First-principles data

Within DFT (PBEsol), rock-salt GaTe (Fm-3m) (-2% uniaxial strain along [111]) is found to have a lowest optical phonon at the zone centre (negative if imaginary) of 89.36 cm⁻¹.
Al6CuIr (P4/mmm, no. 123) was studied in MACE-MPA-0 (machine-learned potential) (remark: without LO-TO splitting), where its highest zone-center phonon frequency equals 327 cm-1.
Within r2SCAN+rVV10, NiSnSeS2 (C2/m) is found to have a lowest optical phonon at the zone centre (negative if imaginary) of 29.73 cm⁻¹.
Si7Ge5P16 (P1, no. 1) was studied in DFT (PBEsol) (remark: doubtful), where its static dielectric constant equals 21.
Al3GaP3As (Pmm2, no. 25) was studied in GFN1-xTB (tight binding), where its volume equals 22 Å³/atom.
InB4N5 (I-4m2, no. 119) was studied in SevenNet-l3i5 (machine-learned potential), where its volume equals 8 Å³/atom.
HgCu2BrCl2I (P1, no. 1) ((001)-plane biaxial strain: -0.8%) was studied in HSE06 hybrid DFT, where its longest distance from Cl to its first shell of neighbours equals 2.350 Å and its strain normal to the (001) plane equals 1.050 %.
SnGe3 (R3m, no. 160) ((0001)-plane biaxial strain: +1%) was studied in TPSS, where its theoretical band gap equals 0.0 eV.
SnCu2O2 (C2/c, no. 15) was studied in r2SCAN+rVV10, where its hole mass (harmonic mean over directions) equals 0.886 m_e.
Within CHGNet 0.3.0+D3(BJ) (machine-learned potential), Te2Se (P63mc, no. 186) (P = 3 GPa) (remark: without LO-TO splitting) is found to have a highest zone-center phonon frequency of 137 cm-1.
RuPd2NiGe2 (P-4m2) was studied in HISS, where its density of states within about 0.2 eV of the Fermi level equals 0.437 states/eV per atom.
Y4N2Br3Cl3 (Cm) was studied in PET-OMAD-S (machine-learned potential), where its volume equals 24 Å³/atom.
Within HSE06 hybrid DFT, PtSrO3 (Imma, no. 74) ((100)-plane biaxial strain: +2%) is found to have a lattice constant a of 5.403 Å, a lattice constant b of 8.019 Å, a lattice constant c of 5.814 Å, a density of 8.719 g/cm³, a mean distance to the nearest neighbour of 2.120 Å and a shortest distance from Pt to its first shell of neighbours of 2.033 Å.
Within revTPSS, A15 V3Sb (Pm-3n) is found to have a density of states within about 0.2 eV of the Fermi level of 0.612 states/eV per atom.
Within PET-OMAD-S (machine-learned potential), Pt9TiHf2 (P-3m1, no. 164) ((0001)-plane biaxial strain: -2.25%) (remark: without LO-TO splitting) is found to have a highest zone-center phonon frequency of 203 cm-1.
Within DFT-LDA, SnCoLa2 (R3m, no. 160) is found to have a density of states within about 0.2 eV of the Fermi level of 0.965 states/eV per atom and a mean Fermi velocity of 2.238 10⁵ m/s.
ScZr3Y4P4 (C2/m, no. 12) was studied in r2SCAN meta-GGA, where its mean distance from Sc to its 8 nearest neighbours equals 2.845 Å and its mean distance from Zr to its 8 nearest neighbours equals 2.842 Å.
Within HISS, GaCuNiRu (F-43m, no. 216) is found to have a lowest optical phonon at the zone centre (negative if imaginary) of 206.7 cm⁻¹.
LaScO3 (C2/c, no. 15) was studied in DFT (PBEsol), where its volume equals 13 Å³/atom. Measurements on LaScO3 (Pnma) find a volume of 13.31 Å³/atom (diffraction).
VTaSi4 (Cm, no. 8) was studied in r2SCAN meta-GGA, where its density equals 6.335 g/cm³, its mean distance to the nearest neighbour equals 2.533 Å, its lattice constant a equals 9.209 Å, its lattice constant b equals 2.726 Å, its lattice constant c equals 7.975 Å and its β of the conventional cell equals 115.7 °.
ZrO2 (Pbca) was studied in DFT (PBEsol), where its volume equals 13 Å³/atom. When ZrO2 (P21/c) is measured, the volume is 11.73 Å³/atom (298 K, diffraction).
Within PBE0, 2H beta-gallium(II) selenide is found to have a theoretical band gap of 2.5 eV. Experiment gives it a band gap of 2.0 eV.
Within r2SCAN meta-GGA, CuSrPF (P4/nmm, no. 129) is found to have a theoretical band gap of 0.0 eV.
Within GLLB-SC, HgMgS2 (P-4m2, no. 115) is found to have a hole mass (harmonic mean over directions) of 0.485 m_e.
Nb4Ta3Hf (P4/mmm, no. 123) was studied in WC (remark: doubtful: it includes the strain energy of another functional's geometry), where its formation energy equals 0.0 eV/atom.
LiYSTe (P3m1) was studied in MACE-MPA-0 (machine-learned potential), where its elastic constant C44 equals 10.86 GPa, its Poisson's ratio (Hill average) equals 0.296, its longitudinal speed of sound in a polycrystal equals 3.936 km/s, its transverse speed of sound in a polycrystal equals 2.120 km/s and its elastic Debye temperature equals 233.8 K.
Os2SrO6 (P-31m, no. 162) ((0001)-plane biaxial strain: +1.5%) was studied in DFT (PBEsol) (remark: without LO-TO splitting), where its highest zone-center phonon frequency equals 661 cm-1.
Within r2SCAN meta-GGA, Al3Ti6C2N (Cm, no. 8) is found to have a lowest optical phonon at the zone centre (negative if imaginary) of 173.3 cm⁻¹.
Within HISS, CdCN2 (cadmium carbodiimide) (I-42d, no. 122) ((100)-plane biaxial strain: -0.75%) is found to have a theoretical smallest direct gap of 4.853 eV, an energy relative to the unstrained cell of 0.409 meV/atom and a mean in-plane stress, positive in tension of -0.520 GPa.
Cu2Se (cuprous selenide) (Pn-3m, no. 224) was studied in DFT-LDA (remark: without LO-TO splitting), where its highest zone-center phonon frequency equals 359 cm-1.
BiLi2Rb4Sb (Amm2, no. 38) was studied in HSE12, where its theoretical band gap equals 1.2 eV.
PtSrSi2 (R-3m, no. 166) was studied in BEEF-vdW, where its volume equals 21 Å³/atom.